{"formula": "AlO6Sc2Ti", "sg": "R32", "xc": "MACE-MPA-0 (machine-learned potential)", "volume [Å³/atom]": 11.7}
{"formula": "vacancy-ordered double perovskite Br6Rb2Sn", "case": "at p = 4 GPa", "xc": "SevenNet-0+D3(BJ) (machine-learned potential)", "volume [Å³/atom]": 28.6}
{"formula": "Pr2NiTiO6", "sg": "Fm-3m", "case": "at 8 GPa", "xc": "GGA-PBEsol", "volume [Å³/atom]": 10.8}
{"formula": "Ba2FeNbO6", "sg": "P4/mmm", "case": "+1.2% axial strain in the [001] direction", "xc": "r²SCAN", "remark": "not the ground state", "volume [Å³/atom]": 13.5}
{"formula": "NiPt", "sg": "P3m1", "case": "FM spin arrangement", "xc": "GGA-PBE", "volume [Å³/atom]": 13.6}
{"formula": "Cr2F8LiNa", "sg": "Immm", "xc": "GGA-PBEsol", "volume [Å³/atom]": 11.8}
{"formula": "PbFBr", "sg": "P4/nmm", "xc": "SevenNet-l3i5 (machine-learned potential)", "volume [Å³/atom]": 25.1, "lab value": "volume 22.10 Å³/atom (diffraction)"}
{"formula": "NiSb2", "sg": "Pnnm", "case": "+2.4% biaxial strain in the (001) plane", "xc": "GGA-PBE", "volume [Å³/atom]": 22.1, "lab value": "unstrained NiSb2 (Pnnm): volume 20.95 Å³/atom (diffraction)"}
{"formula": "NiPSe3", "sg": "R-3", "xc": "rev-vdW-DF2", "remark": "not the ground state", "volume [Å³/atom]": 20.6}
{"formula": "O6Sc2SrZr", "sg": "Pmc21", "xc": "GGA-PBEsol", "volume [Å³/atom]": 12.0}
{"formula": "Fe2Hg5Rh2", "sg": "Fmmm", "xc": "GGA-PBE", "volume [Å³/atom]": 20.1}
{"formula": "CdNb2Ni2O9", "sg": "Cmc21", "xc": "PBE+U", "volume [Å³/atom]": 12.6}
{"formula": "AsNbO4", "sg": "P-1", "xc": "MACE-MPA-0+D3(BJ) (machine-learned potential)", "volume [Å³/atom]": 13.7}
{"formula": "HfO2", "sg": "P42/nmc", "xc": "SCAN", "volume [Å³/atom]": 10.9, "lab value": "HfO2 (P21/c): volume 11.53 Å³/atom (diffraction)"}
{"formula": "RbPb2PBr2", "sg": "P-6m2", "case": "-1% biaxial strain in the (0001) plane", "xc": "PET-MAD-S 1.6 (machine-learned potential)", "volume [Å³/atom]": 31.9}
{"formula": "BaIrAgIn2", "sg": "I4mm", "case": "-0.5% uniaxial strain along [110]", "xc": "r²SCAN", "volume [Å³/atom]": 25.3}
{"formula": "Se3TeW2", "sg": "P3m1", "case": "(0001) biaxial strain, ε = +2%", "xc": "PET-OMat-S+D3(BJ) (machine-learned potential)", "volume [Å³/atom]": 21.7}
{"formula": "Fe3Hf", "sg": "R-3m", "xc": "r²SCAN", "volume [Å³/atom]": 14.1}
{"formula": "Mo5N6Ta", "sg": "C2/m", "case": "(001) biaxial strain, ε = +1%", "xc": "MACE-MPA-0 (machine-learned potential)", "volume [Å³/atom]": 10.3}
{"formula": "L12 NbRh3", "xc": "r²SCAN", "volume [Å³/atom]": 14.4, "lab value": "volume 14.34 Å³/atom (diffraction)"}
{"formula": "Mg5Pb", "sg": "R32", "xc": "r²SCAN", "volume [Å³/atom]": 23.3}
{"formula": "Mg3ZnSe4", "sg": "P4/mmm", "xc": "DFT-LDA", "volume [Å³/atom]": 19.2}
{"formula": "AgCuN", "sg": "P63/mmc", "xc": "GGA-PBEsol", "volume [Å³/atom]": 12.5}
{"formula": "HfNb2N3", "sg": "P-3m1", "xc": "PET-MAD-S 1.6 (machine-learned potential)", "volume [Å³/atom]": 11.1}
{"formula": "AlB2N3", "sg": "R32", "xc": "r²SCAN+rVV10", "volume [Å³/atom]": 9.9}
{"formula": "BiSb", "sg": "R3m", "xc": "GGA-PBE", "volume [Å³/atom]": 34.4}
{"formula": "CuIn2Ni3", "sg": "P-6m2", "case": "(0001) biaxial strain, ε = +1%", "xc": "SevenNet-l3i5 (machine-learned potential)", "volume [Å³/atom]": 16.2}
{"formula": "PtCoOSe", "sg": "R3m", "case": "+1.5% uniaxial strain along [11-20]", "xc": "GGA-PBE", "volume [Å³/atom]": 14.3}
{"formula": "Ge4PdPt3Ti4", "sg": "P-43m", "xc": "DFT-LDA", "volume [Å³/atom]": 16.9}
{"formula": "KNbO3", "sg": "Pm-3m", "xc": "MACE-MPA-0 (machine-learned potential)", "volume [Å³/atom]": 13.4, "lab value": "KNbO3 (P4mm): volume 12.98 Å³/atom (diffraction)"}
{"formula": "MoN2W", "sg": "P3m1", "case": "P3m1-ordered, unlike-pair fraction 12%", "xc": "PET-OMat-S (machine-learned potential)", "volume [Å³/atom]": 10.2}
{"formula": "Co2Ge3Pt2Si", "sg": "Pm", "xc": "GGA-PBEsol", "volume [Å³/atom]": 14.1}